PBE+D3(BJ) run on tetragonal Ba₂SrSnH₈ [P4mm, #99] finished: average volume per atom = 15 Å3/atom
PET-OMat-S (machine-learned potential) run on trigonal MgZnO₂ [P3m1, #156], +1% biaxial strain parallel to (0001) finished: average volume per atom = 12 Å3/atom
r²SCAN run on trigonal Ga₃Al₅As₈ [P3m1, #156], ordered P3m1 structure with 25% unlike-atom pairs finished: average volume per atom = 23 Å3/atom
EAM (force field) run on tetragonal Fe (iron) [I4/mmm, #139] (remark: doubtful) finished: average volume per atom = 12 Å3/atom; vs measured: Fe (Im-3m): volume 11.70 Å³/atom (8 K, diffraction)
SevenNet-l3i5+D3(BJ) (machine-learned potential) run on cubic Mg₄Al₆O₁₂S [I-43m, #217] finished: average volume per atom = 14 Å3/atom
PET-OMat-S+D3(BJ) (machine-learned potential) run on cubic Cs₂NaAlCl₆ [Fm-3m, #225] finished: average volume per atom = 27 Å3/atom
MACE-MPA-0 (machine-learned potential) run on NaMgSb [P4/nmm] finished: average volume per atom = 28 Å3/atom; vs measured: volume 27.57 Å³/atom (diffraction)
GGA-PBEsol run on TiMoCN [R3m] finished: average volume per atom = 10 Å3/atom
GGA-PBEsol run on orthorhombic TiSi (titanium monosilicide) [Cmmm, #65], [001] axis strained uniaxially by -2.4% finished: average volume per atom = 14 Å3/atom
SevenNet-l3i5 (machine-learned potential) run on W4TiN5 [I4/m], at 3 GPa finished: average volume per atom = 10 Å3/atom
PET-OMat-S (machine-learned potential) run on monoclinic Ca₂ZnGe₃H₂ [Pm, #6] finished: average volume per atom = 18 Å3/atom
PET-OMat-S (machine-learned potential) run on orthorhombic HfZr₃CN₃ [Amm2, #38], [001] axis strained uniaxially by -1.2% finished: average volume per atom = 12 Å3/atom
PET-OMat-S (machine-learned potential) run on orthorhombic YReOs₂Si₂ [Cmmm, #65] finished: average volume per atom = 17 Å3/atom
PET-OMat-S (machine-learned potential) run on Co3Cu2 [P3m1], -1% biaxial strain in the (0001) plane finished: average volume per atom = 11 Å3/atom
LDA run on monoclinic Ga₄Se₃Te₃ [P2/m, #10] finished: average volume per atom = 23 Å3/atom
PET-OMAD-S (machine-learned potential) run on Cd8STe7 [Pmmm] finished: average volume per atom = 26 Å3/atom
PET-OMat-S (machine-learned potential) run on trigonal Sc₂InN₃ [P-3m1, #164] finished: average volume per atom = 12 Å3/atom
PET-MAD-S 1.6 (machine-learned potential) run on 2H delafossite copper indium oxide, +0.8% biaxial strain parallel to (11-20) finished: average volume per atom = 14 Å3/atom; vs measured: unstrained CuInO2 (R-3m): volume 13.60 Å³/atom (diffraction)
GGA-PBEsol run on monoclinic WMoO₆ [P2₁, #4], [100] axis strained uniaxially by +0.75% finished: average volume per atom = 14 Å3/atom
revTPSS run on cubic Fe₃Sn [Pm-3m, #221] finished: average volume per atom = 13 Å3/atom; vs measured: Fe3Sn (P63/mmc): volume 13.98 Å³/atom (diffraction)
PET-OMAD-S (machine-learned potential) run on YTe [F-43m] finished: average volume per atom = 39 Å3/atom; vs measured: YTe (Fm-3m): volume 28.57 Å³/atom (diffraction)
PET-MAD-S 1.6 (machine-learned potential) run on tetragonal Zn₅S₂Se₂Te [I-4m2, #119], [001] axis strained uniaxially by +2% finished: average volume per atom = 23 Å3/atom
PET-OMat-S (machine-learned potential) run on rhombohedral InGa₅N₆ [R3, #146], -0.8% biaxial strain parallel to (11-20) finished: average volume per atom = 12 Å3/atom
SevenNet-0 (machine-learned potential) run on zinc aluminate spinel finished: average volume per atom = 10 Å3/atom; vs measured: volume 9.46 Å³/atom (diffraction)